DFT results

compound; space group; case; theory; remark; result; lab value
Al₂NP; Pmn2₁; -; PET-OMAD-S (machine-learned potential); -; bulk modulus K 117 GPa; -
OsSi₂ (osmium disilicide); P4/mmm; -; PBEsol; without LO-TO splitting; ω_max(Γ) 577 cm⁻¹; -
Pb₄SSe₂Te; R3m; at 4 GPa; GFN1-xTB (tight binding); -; volume per atom 25.2 A^3/atom; -
Sr2Mg2Ag4Al3In; Cm; -; PET-MAD-S 1.6 (machine-learned potential); -; "Voigt–Reuss–Hill shear modulus 26.23 GPa; modulus of elasticity (Hill average) 67.29 GPa; highest Γ-point phonon frequency of the simulation cell 283.6 cm⁻¹; energy relative to the composition-weighted average of SrMgAg₂In₂ and SrMgAg₂Al₂ in their P-3m1 forms 3.566 meV/atom; νH 0.283; longitudinal acoustic velocity (polycrystalline average) 4.111 km/s"; -
Ta3Cr; Pm-3n; -; PBEsol+SOC; -; "density of states within about 0.2 eV of the Fermi energy 0.958 states/eV per atom; maximum spin magnetic moment on a single atom 1.539 μB; largest orbital moment magnitude on any atom 0.096 μB"; -
Ti₂SiGeO₈; I-4m2; -; r2SCAN-L; -; volume per atom 10.2 A^3/atom; -
YSc2Rh3Ni6; C2/m; -; GAM; -; "density of states within about 0.4 eV of the Fermi energy 1.099 states/eV per atom; near-EF spin polarization -47.12 %; maximum spin magnetic moment on a single atom 0.510 μB; energy relative to the composition-weighted average of ScRhNi₂ and YRhNi₂ in their P4/mmm forms 7.796 meV/atom"; -
NiPt₅Fe₂; I4/mmm; -2.4% biaxial strain in the (001) plane; EAM (force field); -; volume per atom 13.2 A^3/atom; -
TiMo3Si2C6; P3m1; +1.5% uniaxial strain along [0001]; r2SCAN+rVV10; -; density of states within about 0.4 eV of the Fermi energy 0.414 states/eV per atom; -
Au₅InSb; P4/mmm; -; HSE06; -; E_form -0.02 eV atom⁻¹; -
MnGa₂Se₄ (manganese gallium selenide); I-4; -2.4% biaxial strain in the (001) plane; HSE06; -; calculated band gap 2.38 eV; unstrained MnGa2Se4 (defective chalcopyrite, I-4): band gap 2.67 eV (single crystal, 0 K, temperature-dependent optical absorption)
SnGe₂SiS₈; P-4; -; LDA; doubtful: it includes the strain energy of another functional's geometry; E_form -0.48 eV atom⁻¹; -
ordered InSe₀.₅S₀.₅; R3m; -; HSE06; -; volume per atom 25.1 A^3/atom; -
ordered Mg₀.₇₅Zn₀.₂₅Se; P-43m; -; r2SCAN; -; volume per atom 25.3 A^3/atom; -
PbNbP₂O₈; C2/m; -; HSE06; -; volume per atom 14.0 A^3/atom; -
BaSrCrTaO₆; F-43m; at 2 GPa; HSE12; not the ground state; maximum spin magnetic moment on a single atom 2.587 μB; -